hybrid DFT (HSE06) predicts that monoclinic Pt$_{5}$B$_{2}$ (space group #15) has a density of states within about 0.4 eV of the Fermi level of 0.282 states/eV per atom. DFT-PBEsol predicts that an As substitutional on Ru (As$_\text{Ru}$) in L12 Ru$_{3}$Nb (space group #221) (1 in every 24 substituted) has a lattice constant a of 3.853 Å, a mean distance from the doped site to its 12 nearest neighbours of 2.760 Å and a change in volume per atom of 0.138 %. r²SCAN+SOC gives the neutral As vacancy (V$_\text{As}$) (next to 3 Al and 1 Ga) in trigonal Al$_{3}$Ga$_{3}$N$_{4}$As$_{2}$ (space group #156) (calculated in a cell of 36 atoms) a density of states within about 0.4 eV of the Fermi level of 0.100 states/eV per atom. DFT (r2SCAN) gives the (10-10) surface of TaCo3 (space group P63/mmc) (8.8 Å film) a surface energy of 2.54 J/m2. MVS gives rhombohedral Rh$_{6}$Ta$_{7}$(10$\bar{1}$1) surface (space group #166) (4.4 Å thin film) a density of states within about 0.2 eV of the Fermi level of 0.986 states/eV per atom. HSEsol gives trigonal Al$_{2}$Ga$_{3}$SbN$_{3}$As$_{3}$(10$\bar{1}$0) surface (space group #157) (5.1 Å thin film) (remark: doubtful: the cells may differ in a second way, such as a distortion that only some of them made, so their differences needn't come from the stated change) a calculated band gap of 0.84 eV. hybrid DFT (HSE06) predicts that neutral H at an interstitial site (H$_\text{i}$) in trigonal SnPbS$_{2}$ (space group #156) (calculated in a cell of 36 atoms) has a density of states within about 0.4 eV of the Fermi level of 0.161 states/eV per atom. TM gives the (110) surface of LiAlSe₂ (lithium aluminum diselenide) (space group No. 122) (8.3 Å thick film) an ionization potential of 6.18 eV. PBEsol+DMFT gives monoclinic Pt$_{2}$NbSe$_{3}$Te$_{3}$ (space group #8) a largest lasting moment of a d shell in the paramagnet of 0.232 μB, a largest instantaneous moment of a d shell of 1.748 μB and a mass enhancement of the quasiparticles of 1.079. hybrid DFT (HSE06) gives the neutral Sr vacancy (V$_\text{Sr}$) in tetragonal AgPtSr$_{4}$ (space group #123) (calculated in a cell of 24 atoms) a density of states within about 0.4 eV of the Fermi level of 0.428 states/eV per atom. MGGAC predicts that the neutral Si vacancy (V$_\text{Si}$) in tetragonal MnMgSi (space group #129) (calculated in a cell of 24 atoms) has a density of states within about 0.4 eV of the Fermi level of 0.505 states/eV per atom, a spin polarisation near the Fermi level of -9.60 %, a net spin moment of the cell of 22.61 μB and a largest spin moment on one atom of 3.125 μB. hybrid DFT (HSE06) gives orthorhombic Zn$_{3}$HgSTe$_{3}$(010) surface (space group #38) (12.7 Å thin film) a surface energy of 0.30 J/m2. DFT (r2SCAN) predicts that hexagonal CrMoW$_{2}$C$_{4}$ (space group #189) has a volume of 9.9 Å³/atom. DFT-PBEsol predicts that cubic FeCo$_{2}$Si (space group #225) has a density of states within about 0.4 eV of the Fermi level of 1.135 states/eV per atom and a largest spin moment on one atom of 2.698 μB. Measurements on it find an ordered moment of 2.6 μB (L2_1 full Heusler, for Fe, 300 K, XMCD at L2). DFT (r2SCAN) predicts that tetragonal Pd$_{7}$YSi$_{2}$ (space group #139) has a formation energy of -0.78 eV/atom. OFR2 gives orthorhombic CuInTlCl$_{2}$Br$_{2}$ (space group #63) (remark: doubtful: it includes the strain energy of another functional's geometry) an energy of mixing from Tl2CuCl2Br2 and In2CuCl2Br2 in the I4/mmm structure of -2.409 meV/atom. HSE06+D3 gives a two-dimensional crystal of monoclinic CoC$_{4}$N$_{2}$H$_{8}$O$_{4}$ (space group #12) (1 monolayer) a cleavage energy of 0.49 J/m2. r²SCAN-L predicts that hexagonal PdPt$_{4}$La (space group #191) has a formation energy of -0.76 eV/atom. hybrid DFT (HSE06) predicts that MgSn4Te5 (space group C2/m) has a calculated widest gap near the Fermi level of 0.275 eV and a calculated gap between filled and empty levels of 0.275 eV. DFT (r2SCAN) gives monoclinic HgCd$_{3}$SeTe$_{3}$(010) surface (space group #8) (4.5 Å thin film) a calculated smallest direct gap of 2.068 eV. r²SCAN+D3(BJ) predicts that O substituting for S (site 3 of 3) in Pt5S3Se5Te2 (space group P3m1) (1 in 9) has a lattice constant a of 3.716 Å, a lattice constant c of 26.27 Å, a mean distance from the doped site to its 3 nearest neighbours of 2.257 Å and a change in volume per atom of -0.968 %. MACE-MPA-0 (machine-learned potential) gives orthorhombic GaInMo$_{2}$O$_{8}$ (space group #44) a shear modulus (Hill average) of 69.10 GPa, a Young's modulus (Hill average) of 184.7 GPa, a highest zone-centre vibration of the computed cell of 711.4 cm⁻¹, an energy of mixing from MoGaO4 and MoInO4 in the I41md structure of 9.724 meV/atom, a Poisson's ratio (Hill average) of 0.337 and a longitudinal speed of sound in a polycrystal of 6.917 km/s. DFT (r2SCAN) gives orthorhombic MoW$_{4}$Nb (space group #38) a lattice constant a of 4.515 Å, a lattice constant b of 3.181 Å and a lattice constant c of 13.49 Å. r²SCAN+SOC gives orthorhombic Cu$_{5}$Pd$_{4}$(001) surface (space group #71) (10.6 Å thin film) a density of states within about 0.2 eV of the Fermi level of 0.522 states/eV per atom. hybrid DFT (HSE06) gives neutral C at an interstitial site (C$_\text{i}$) in trigonal SnPtCa (space group #157) (27 atoms per supercell, pure elements as reference) (remark: doubtful: it includes the strain energy of another functional's geometry) a formation energy of 2.83 eV. DFT-PBEsol predicts that orthorhombic Ni$_{4}$K$_{2}$TeSe$_{3}$ (space group #38) has a calculated band gap of 0.00 eV. PBEsol+DMFT predicts that Mn2CoNi (space group I-4m2) has a largest lasting moment of a d shell in the paramagnet of 2.122 μB and a largest instantaneous moment of a d shell of 2.785 μB. DFT (r2SCAN) gives neutral B at an interstitial site (B$_\text{i}$) in laitakarite (Bi$_{4}$Se$_{2}$S) (28 atoms per supercell, pure elements as reference) (remark: doubtful: it includes the strain energy of another functional's geometry) a formation energy of 2.72 eV. DFT (r2SCAN) gives a neutral Nb antisite on the Y site (Nb$_\text{Y}$) in tetragonal SnNbY (space group #129) (calculated in a cell of 24 atoms) a mean outward shift of the defect site's first shell of neighbours of -0.037 Å and a largest shift of a host atom of 0.056 Å. TM gives tetragonal NiFe$_{2}$As(100) surface (space group #139) (7.0 Å thin film) (remark: doubtful: it includes the strain energy of another functional's geometry) a surface energy of 2.20 J/m2. PBEsol+DMFT predicts that La2Co2GeSi (space group P4mm) has a largest lasting moment of a d shell in the paramagnet of 0.339 μB and a largest instantaneous moment of a d shell of 1.434 μB. DFT (r2SCAN) gives the (110) surface of VIr3In2 (space group P4/mmm) (6.2 Å film) a work function of 4.63 eV.